Experimentally, GaSe (ε) has a band gap of 2.0 eV (298 K, direct). gamma′-GaSe (space group R-3m) was studied in HSE06+D3, where its calculated band gap Eg equals 1.76 eV.
Within rSCAN, NbMoAs4 (space group P2/m, no. 10) is found to have a calculated band gap Eg of 0.00 eV.
Within PBEsol, the EuIrSn2(0 0 1) surface (space group Cmcm, no. 63) (film thickness 3.7 Å) is found to have an average nearest-neighbor distance of 2.739 Å, a film thickness (nucleus to nucleus) of 3.039 Å and a minimum distance between any two atoms of 2.689 Å.
Hf5Zr3N4 (space group Cm, no. 8) was studied in r²SCAN+SOC (remark: doubtful: it includes the strain energy of another functional's geometry), where its enthalpy of formation equals -1.36 eV atom⁻¹.
Within r²SCAN, substitutional Ca on the Ba site (Ca_Ba) in BaYMnS4 (space group P21/m, no. 11) (1 out of 4) is found to have a DOS within ~0.4 eV of EF of 0.221 states/eV per atom, a spin polarization P close to the Fermi level of 99.29 %, a total spin moment per cell of 16 μ_B and a largest on-site spin moment of 3.577 μ_B.
In experiments on Ba5Nb4O15 (P-3m1), the optical gap is 3.91 eV (at an unstated temperature, from the onset of diffuse reflectance, on a powder). Within PBEsol0, hexagonal perovskite Ba5Nb4O15 is found to have a calculated largest spacing between adjacent energy levels near the Fermi level of 4.844 eV and a calculated gap between the highest occupied and lowest unoccupied levels of 4.844 eV.
Within r²SCAN+D3(BJ)-ATM, the Cd2Hg3S3Se2(0 1 0) surface (space group Imm2, no. 44) (film thickness 8.5 Å) is found to have an EA of 4.61 eV.
Within HSE12s+SOC, the BaAu2GaGe(1 0 0) surface (space group P4/nmm, no. 129) (film thickness 9.2 Å) is found to have a work function φ of 3.68 eV.
the Cs2BaI4(0 1 0) surface (space group C2/m, no. 12) (film thickness 5.1 Å) was studied in r²SCAN, where its EA equals 1.67 eV.
Within r²SCAN+D3(BJ), PdCuZnAl (space group P4mm, no. 99) is found to have a DOS within ~0.2 eV of EF of 0.267 states/eV per atom and a ⟨vF⟩ of 10.77 10⁵ m/s.
A neutral P-on-Te antisite (site 2 of 2) in La4SnPTe2 (space group P2/m) (32-atom cell, from the pure elements) was studied in vdW-DF-cx (remark: doubtful: it includes the strain energy of another functional's geometry), where its E_form equals 0.46 eV.
TaNb4Se2S2 (space group C2/m, no. 12) was studied in r²SCAN, where its cell length a equals 13.74 Å, its b-axis length equals 3.379 Å and its c-axis lattice parameter equals 9.557 Å.